First-principles data

A substitutional selenium impurity at the sulfur site in BeAg2GeS4 (I-4, no. 82) (12.5% Se-doped) was studied in TPSSh, where its calculated maximum gap around the Fermi energy equals 2.292 eV and its calculated HOMO-LUMO energy gap ΔE_HL equals 2.292 eV. I substituting for Cl (2-fold site) in WCl3Br (C2/m) (4.17% I) was studied in r2SCAN, where its calculated maximum gap around the Fermi energy equals 0.957 eV and its calculated HOMO-LUMO energy gap ΔE_HL equals 0.266 eV. Within N12-SX, a substitutional sulfur impurity at the oxygen site (5-fold site) in Na2BaMgP2O8 (P-3, no. 147) (1 of 24 replaced) is found to have a calculated maximum gap around the Fermi energy of 6.354 eV and a calculated HOMO-LUMO energy gap ΔE_HL of 6.354 eV. Within r2SCAN+rVV10, a neutral fluorine vacancy defect (3-fold site) in BaLaF5 (C2/c, no. 15) (28-atom supercell) is found to have a calculated maximum gap around the Fermi energy of 5.733 eV and a calculated HOMO-LUMO energy gap ΔE_HL of 1.082 eV. A neutral calcium antisite on the magnesium site in BaCaMgTe3 (Cmcm, no. 63) (36-atom supercell) was studied in r2SCAN+D3(BJ), where its calculated maximum gap around the Fermi energy equals 1.860 eV and its calculated HOMO-LUMO energy gap ΔE_HL equals 1.860 eV. Within HSE06, a neutral nitrogen vacancy defect (site 1 of 4) in ordered Sn1.5Si1.5N4 (C2, no. 5) (28-atom supercell) is found to have a calculated maximum gap around the Fermi energy of 1.263 eV, a calculated HOMO-LUMO energy gap ΔE_HL of 0.829 eV, a net μ_spin per cell of 1 Bohr magnetons and a maximum atom-resolved spin moment of 0.146 Bohr magnetons. Within r2SCAN+rVV10, MnV2ZrO6 (R3, no. 146) is found to have a calculated maximum gap around the Fermi energy of 0.287 eV and a calculated HOMO-LUMO energy gap ΔE_HL of 0.000 eV. Within PBE0, a substitutional silicon impurity at the germanium site in spinel GeCu2O4 (I41/amd, no. 141) (1 of 4 replaced) is found to have a calculated maximum gap around the Fermi energy of 3.992 eV, a calculated HOMO-LUMO energy gap ΔE_HL of 3.992 eV, a net μ_spin per cell of 0.000 Bohr magnetons and a maximum atom-resolved spin moment of 0.764 Bohr magnetons. A substitutional copper impurity at the molybdenum site in scheelite-type SrMoO4 (I41/a, no. 88) (1 of 4 replaced) was studied in HSE06 (remark: doubtful), where its calculated maximum gap around the Fermi energy equals 2.253 eV. Within WC, NaHgBiF6 (P3, no. 143) is found to have a calculated maximum gap around the Fermi energy of 3.346 eV and a calculated HOMO-LUMO energy gap ΔE_HL of 3.346 eV. In experiments on undoped AgAlS2 (I-42d), the band gap is 3.13 eV (single crystal, room-temperature gap). Within HSE06, a substitutional antimony impurity at the silver site in chalcopyrite AgAlS2 (1 of 10 replaced) is found to have a calculated maximum gap around the Fermi energy of 1.823 eV and a calculated HOMO-LUMO energy gap ΔE_HL of 1.823 eV. Experiment gives undoped TiO2 (anatase, I41/amd) a band gap of 3.2 eV. Ge substituting for O (site 2 of 2) in ramsdellite TiO2 (Pnma) (1 in 16) was studied in r2SCAN, where its calculated maximum gap around the Fermi energy equals 2.071 eV and its calculated HOMO-LUMO energy gap ΔE_HL equals 0.000 eV.